Simulation summary

Within PET-MAD-S 1.6 (machine-learned potential), CHfN<sub>4</sub>Ti<sub>4</sub> (R3m) is found to have a bulk modulus of 248 GPa. Ge<sub>2</sub>Si<sub>2</sub>TaV (C2) was studied in PBEsol, where its formation energy equals -0.35 eV per atom. ordered InSbSe<sub>1.5</sub>Te<sub>1.5</sub> (Imm2) (-2% uniaxial strain along [001]) was studied in PBEsol, where its energy relative to the unstrained cell equals 1.313 meV/atom and its uniaxial stress, positive in tension equals -0.793 GPa. beta-Si3N4 (P63/m) was studied in PBE, where its formation energy equals -1.10 eV per atom. Experimentally, it has a formation enthalpy of -828 kJ/mol (powder, 298.15 K, fluorine combustion calorimetry). Within PBE, Al<sub>6</sub>Mn (Cmcm) (+2.25% biaxial strain in the (001) plane, other dimensions held) is found to have a mean distance to the nearest neighbour of 2.534 Å, a shortest distance from Al to its first shell of neighbours of 2.460 Å and a longest distance from Al to its first shell of neighbours of 3.052 Å. Within PBE+D4, ordered Hg<sub>0.5</sub>Zn<sub>0.5</sub>Te (P-4m2) (-0.75% uniaxial strain along [110]) is found to have a volume of 31.9 Å³ per atom. CGe<sub>2</sub>Si<sub>2</sub>Sn (P3m1) was studied in PBEsol (remark: doubtful: the cell's symmetry or starting geometry may have kept it from a lower structure), where its volume equals 19.3 Å³ per atom. AsN<sub>4</sub>Sc<sub>2</sub>Ta (P-6m2) was studied in PBE, where its computed band gap equals 0.00 eV. IrWO5 (Amm2) (+1.6% biaxial strain in the (001) plane, other dimensions held) was studied in r²SCAN, where its mean distance to the nearest neighbour equals 1.914 Å, its shortest distance from O to its first shell of neighbours equals 1.789 Å and its longest distance from O to its first shell of neighbours equals 2.087 Å. Within PET-OMat-S+D3(BJ) (machine-learned potential), ordered In<sub>0.5</sub>Ga<sub>0.5</sub>As (P3m1) (+1.5% biaxial strain in the (11-20) plane, other dimensions held) (remark: without LO-TO splitting) is found to have a highest zone-center phonon frequency of 230 cm⁻¹. Within PBEsol, TaVSe5 (I4mm) (at 8 GPa) is found to have a density of states within about 0.2 eV of the Fermi level of 0.563 states/eV per atom. IrNiSi<sub>2</sub>Ti<sub>2</sub> (Pmn2<sub>1</sub>) (+3% biaxial strain in the (100) plane, other dimensions held) was studied in r²SCAN, where its computed band gap equals 0.00 eV.